With DFT (LDA), we obtain for a 2D slab of MoSeTe (under an in-plane biaxial strain of +1.2%) a calculated bandgap of 1.33 eV.
With PBEsol0, we obtain for InAlO3 (indium aluminum oxide) [P63/mmc] (-1% axial strain in the [0001] direction) a calculated bandgap of 4.66 eV.
With PBE+D3(BJ), we obtain for SnCSi2Te8 [P3m1] a calculated bandgap of 0.00 eV.
With GFN1-xTB (tight binding), we obtain for ordered Zr0.25Ti0.75O2 [Cm] a calculated bandgap of 2.04 eV.
Calculations on InGaAl2AsP2Sb [Pm] with HSE06@PBE yield a calculated bandgap of 0.94 eV.
With HSE06@PBE, we obtain for Cd2HfSnO6 [I4/m] a calculated bandgap of 2.45 eV.
With HSE06@PBE, we obtain for BPS4 [I222] (+3.6% biaxial strain in the (001) plane, other dimensions held) a calculated bandgap of 3.24 eV. Experimentally, unstrained BPS4 (alloy, Ibam) has a band gap of 3.3 eV (UV-vis-NIR spectroscopy).
With HSE06@PBE, we obtain for Ge3SiO8 [C2/m] (+2.25% uniaxial strain along [100], other dimensions held) a calculated bandgap of 3.91 eV.
Calculations on GeSi2N4 [Pm] (-3% uniaxial strain along [001]) with HSE06@PBE yield a calculated bandgap of 4.84 eV.
With DFT-PBE, we obtain for HfPdNi2Ge2 (hafnium palladium nickel germanide) [P4mm] (under +1.2% shear between [100] and [001]) a calculated bandgap of 0.00 eV.
Calculations on In3GaP3As [Pmm2] with DFT-PBEsol yield a calculated bandgap of 0.37 eV.
Calculations on ordered Sn0.25Si0.75 [P-4m2] with DFT-PBEsol (remark: doubtful: the gap is so narrow that the bands may be crossed or inverted) yield a calculated bandgap of 0.11 eV.
With DFT-HSE06, we obtain for PbCdS2 (lead cadmium sulfide) [I4/mcm] a calculated bandgap of 0.50 eV.
Calculations on ordered InCl0.5I0.5 [Amm2] (biaxial ε∥ = +2.4%, (001) plane) with DFT-HSE06 yield a calculated bandgap of 1.69 eV.
With DFT-PBE, we obtain for SbGaNAs [P3m1] a calculated bandgap of 0.00 eV.
With DFT (LDA), we obtain for NaBa3BiO6 (sodium barium bismuth oxide) [R-3c] (-2% axial strain in the [1-100] direction) a calculated bandgap of 2.09 eV.
With DFT-HSE06, we obtain for ordered GeSe0.2Te0.8 [I4/mmm] a calculated bandgap of 0.43 eV.
With DFT-PBEsol, we obtain for a sheet of GeTe (+3% biaxial strain in its plane) a calculated bandgap of 0.91 eV.
With DFT-r2SCAN, we obtain for tetragonal strontium zirconium trioxide a calculated bandgap of 4.17 eV.
With DFT-PBEsol, we obtain for Li2PbSn intermetallic [P4/mmm] (+3% axial strain in the [110] direction) a calculated bandgap of 0.00 eV.
With WC, we obtain for MnCoNi2 intermetallic [Pmmm] (-1.2% axial strain in the [100] direction) a calculated bandgap of 0.00 eV.
With PBE0@PBE, we obtain for molybdomenite (lead(II) selenite) a calculated bandgap of 4.67 eV. Experimentally, it has a band gap of 3.17 eV.
With DFT (LDA), we obtain for PbSiGe2 [P3m1] (biaxial ε∥ = -1.5%, (0001) plane) a calculated bandgap of 0.00 eV.
Calculations on Sn2InTaO6 (tin indium tantalum oxide) [P4/mmm] with DFT-PBE yield a calculated bandgap of 1.59 eV.
With PBE0@PBE, we obtain for GaB3N2As2 [Pmm2] a calculated bandgap of 1.55 eV.
Calculations on Ca3Pb intermetallic [Pm-3m] (+1.6% axial strain in the [001] direction) with DFT-r2SCAN yield a calculated bandgap of 0.00 eV.
Calculations on TaWSSe3 [P3m1] (+1.5% biaxial strain in the (0001) plane) with revPBE yield a calculated bandgap of 0.00 eV.
With rev-vdW-DF2, we obtain for Ta2NbTe6 [Cm] (+0.75% biaxial strain in the (100) plane) a calculated bandgap of 0.00 eV.
Calculations on Pb2SSe [R-3m] with HSE03 yield a calculated bandgap of 0.54 eV. In the lab, PbS0.5Se0.5 (alloy, Fm-3m) shows a band gap of 0.33 eV (300 K).
With B3LYP, we obtain for PbAl2ZrO6 (lead aluminum zirconium oxide) [R32] a calculated bandgap of 3.80 eV.
Calculations on InSbCl3I3 [P3] with r2SCAN+D3(BJ) yield a calculated bandgap of 2.30 eV.
With DFT-PBE, we obtain for In4Al2P3Sb3 [Cm] a calculated bandgap of 0.00 eV.